{"compound": "Ag3Pt3NiSn", "space_group": "Amm2", "method": "DFT-PBEsol", "cell volume per atom [Å³ per atom]": 15.6}
{"compound": "Nb3Co2NiSi3", "space_group": "P3m1, trigonal", "method": "DFT-r2SCAN", "cell volume per atom [Å³ per atom]": 15.1}
{"compound": "Ti8MoWIr6", "space_group": "I4/mmm, tetragonal", "method": "DFT-PBEsol", "cell volume per atom [Å³ per atom]": 14.8}
{"compound": "CaIrO3-type magnesium metagermanate", "system": "(100) biaxial strain, ε = -2%", "method": "DFT-PBEsol", "cell volume per atom [Å³ per atom]": 8.9, "expt.": "unstrained MgGeO3 (C2/c): volume = 10.88 Å³/atom (293 K, diffraction)"}
{"compound": "Sr2Cr2O5", "space_group": "Pmmm", "system": "spins ferromagnetic", "method": "DFT-PBEsol", "cell volume per atom [Å³ per atom]": 12.2}
{"compound": "TiNb3S8", "space_group": "P-3m1, trigonal", "system": "(0001) biaxial strain, ε = -3%", "method": "r²SCAN+D3(BJ)", "cell volume per atom [Å³ per atom]": 18.3}
{"compound": "ScNb2O6", "space_group": "P21, monoclinic", "system": "+2% [100] uniaxial strain", "method": "DFT-PBEsol", "cell volume per atom [Å³ per atom]": 11.8}
{"compound": "UAsTe", "space_group": "P4/nmm", "system": "+3% biaxial strain in the (001) plane", "method": "MACE-MPA-0 (machine-learned potential)", "cell volume per atom [Å³ per atom]": 25.7, "expt.": "unstrained UAsTe (P4/nmm): volume = 25.36 Å³/atom (diffraction)"}